Computed values

DFT-LDA run on wurtzite HgTe finished: lowest Γ-point phonon frequency excluding acoustic modes (imaginary reported as negative) = 16.92 1/cm
MACE-MPA-0 (machine-learned potential) run on Cd3ZnSe3Te in Pmm2 finished: V/N = 30 Å^3/atom
r2SCAN meta-GGA run on SrCaPtCuAl₄ in #1 finished: V/N = 21 Å^3/atom
DFT (PBEsol) run on Cd₄Be₃S₆Se in #160 finished: orientationally averaged effective hole mass (harmonic average) = 0.463 m_0
optPBE-vdW run on InSn2Sb3 in Cm (remark: doubtful: it includes the strain energy of another functional's geometry) finished: formation energy from the elements = 0.1 eV per atom
SCAN+rVV10 run on Al₅N₂PAs₂ in #160, R3m ordered phase, 10% dissimilar pairs (remark: doubtful: it includes the strain energy of another functional's geometry) finished: energy measured from that of the R3m ordering with an unlike-pair fraction of 20% = -0.390 meV per atom
PET-OMat-S (machine-learned potential) run on brunogeierite (GeFe₂O₄) finished: V/N = 11 Å^3/atom [experimental value: volume = 10.63 Å³/atom (diffraction)]
PBEsol+DMFT run on LiLa₂FeO₆ in #148, -0.75% strain applied along the [0001] axis (remark: not the ground state) finished: maximum long-time d-shell magnetic moment in the paramagnetic phase = 2.819 Bohr magnetons, largest instantaneous d-shell magnetic moment = 3.087 Bohr magnetons
DFT (PBEsol) run on Mg2Si in Fm-3m, +0.8% uniaxial strain along [111] (remark: doubtful: the gap is so narrow that the bands may be crossed or inverted) finished: calculated minimum direct band gap = 1.833 eV [experimental value: unstrained Mg2Si (Fm-3m): smallest direct gap = 2.17 eV]
vdW-DF3-opt1 run on Ta₂W₂S₇Te in #156 finished: V/N = 19 Å^3/atom
HSE06 hybrid DFT run on V₅Ru₃ in #123 finished: V/N = 13 Å^3/atom
r2SCAN0 run on CsBr₃ in #166 finished: calculated minimum direct band gap = 4.646 eV
DFT (PBEsol) run on HgPb₃Se₂Te₂ in #65, -2.4% isotropic strain within the (010) plane finished: V/N = 29 Å^3/atom
HSE06 hybrid DFT run on YNi2In in P63/mmc finished: calculated band gap = 0.0 eV
EAM (force field) run on Zr2Ti2Ag in Cmmm finished: compression modulus = 103 GPa
PET-OMAD-S (machine-learned potential) run on W5Sb4 in I4/m finished: lowest Γ-point phonon frequency excluding acoustic modes (imaginary reported as negative) = 79.01 1/cm
SevenNet-0 (machine-learned potential) run on K₃Rb₃H₄F₂ in #5 finished: modulus of rigidity (Hill average) = 8.00 GPa, Hill Young's modulus EH = 20.68 GPa, polycrystalline Poisson's ratio ν (Hill average) = 0.292, longitudinal wave speed cL in a polycrystal = 3.351 km s⁻¹, isotropic aggregate VS = 1.815 km s⁻¹, elastic-constant Debye temperature TD = 210.0 K
MVS run on Ta₂MoSe₄Te₂ in #156, +1.5% isotropic strain within the (0001) plane finished: calculated band gap = 0.0 eV
rev-vdW-DF2 run on Hf2ZrNbS8 in P3m1, at 6 GPa finished: calculated band gap = 0.0 eV
OFR2 run on TiMo₂Co in #44, all spins aligned parallel finished: net magnetization = 0.3 μB per atom
DFT (PBEsol) run on La₆Sn₃O₂ in #139, +1.6% isotropic strain within the (001) plane finished: DOS near EF (about ±0.4 eV) = 0.585 states/eV per atom, energy relative to the unstrained structure = 5.367 meV per atom, average of the two in-plane principal stresses (tension taken as positive) = 1.861 GPa
MACE-MPA-0 (machine-learned potential) run on Ni5Co2SiGe3 in P3m1 finished: elastic modulus C44 = 24.51 GPa, polycrystalline Poisson's ratio ν (Hill average) = 0.387, longitudinal wave speed cL in a polycrystal = 5.168 km s⁻¹, isotropic aggregate VS = 2.223 km s⁻¹, elastic-constant Debye temperature TD = 323.8 K
DFT (PBEsol) run on Ag₂Cr₃NbS₈ in #166, ↑↑↓ spin order finished: largest atomic spin magnetic moment = 2.686 Bohr magnetons, magnetic energy difference ΔE vs. the FM-start calculation = 20.86 meV per Cr atom, DOS near EF (about ±0.4 eV) = 0.346 states/eV per atom, spin polarisation in the vicinity of the Fermi level = 18.66 %
DFT-LDA run on Pb₂CdSnTe₄ in #74, Imma ordered phase, 62% dissimilar pairs (remark: doubtful) finished: DOS near EF (about ±0.4 eV) = 0.143 states/eV per atom